Compound, Space group, lab value, Method, Remark, Calculated energy gap [eV]
Lu2HfO4S, "Cmc21, orthorhombic", -, DD-r2SCANH with spin-orbit coupling, -, 5.4
KSc2InSe4, "C2/m, monoclinic", -, HSE06, -, 1.6
BiHgO2I, "C2/c, monoclinic", -, HSE06, -, 2.3
LiHgCl3, I-4m2, -, DD-r2SCANH with spin-orbit coupling, -, 4.3
ordered KTe0.5Se0.5, "P3m1, trigonal", -, HSE06, -, 1.1
SrBi2O6, P-31m, optical gap 2.0 eV (diffuse reflectance), r²SCAN, -, 1.8
caesium auride (CsAu), "Cmcm, orthorhombic", "CsAu (Pm-3m): optical gap 2.5 eV (strong excitonic absorption threshold, weaker absorption at lower energies, optical absorption)", HSEsol, -, 0.1
potassium hexachloroniobate(V) (KNbCl6), "Cc, monoclinic", -, HSE06, -, 3.3
bismuth fluoride (BiF3), "Fm-3m, cubic", -, HSE06, -, 5.9
LiSrF3, Pm-3m, -, HSE06, -, 9.5
Rb2Se2, "P-62m, hexagonal", -, HSE06, -, 1.9
CsCuMg2Se3, P42/mmc, -, HSE06, -, 1.8
HgSO4, C2/c, "HgSO4 (Pmn21): band gap 4.13 eV (298 K, UV-Vis-NIR transmittance)", r2SCANh, -, 3.5
La2Mn2GaGe3, I-4m2, -, r²SCAN, -, 0.0
BaAl2Se4, "I422, tetragonal", -, HSE06, -, 4.1
LiDyS2, "P-3m1, trigonal", -, HSE06, 4f levels left out, 2.7
FrAt, Pm-3m, -, r2SCAN+rVV10, -, 3.2
NaLiCoS2, "P3m1, trigonal", -, r2SCAN+rVV10, -, 1.0
Ba2CdWO6, "R-3, rhombohedral", -, HSE06 with spin-orbit coupling, -, 4.6
ReO3-type scandium trifluoride, -, -, PBE0, -, 9.6
B1 thallous chloride, -, "TlCl (cubic, Pm-3m): band gap 3.2 eV", HSEsol, -, 2.9
CsK2Cd3P3, P-62m, -, HSE06, -, 0.9
SrOs2O6, "Amm2, orthorhombic", -, r²SCAN, -, 0.5
Mn2O3F, Amm2, -, r2SCAN+rVV10, -, 0.1
Sr2CuFeO6, "Fm-3m, cubic", -, r2SCAN+rVV10, -, 0.0
NiSiS, "Pca21, orthorhombic", -, HSE06, -, 0.8
RbCuZnS2, "I-4m2, tetragonal", -, HSE06, -, 2.6
K2NaTlF6, "Fm-3m, cubic", -, HSE06, -, 5.7
B3O3N, "R32, rhombohedral", -, HSE06, -, 5.9
Cs2Zn3SnAs4, "Ibam, orthorhombic", -, r2SCAN+rVV10, -, 0.1
rock salt rubidium bromide, "Fm-3m, cubic", band gap 7.2 eV, HSEsol, -, 5.4
ZnHfN2, "I-42d, tetragonal", -, HSE06, -, 3.2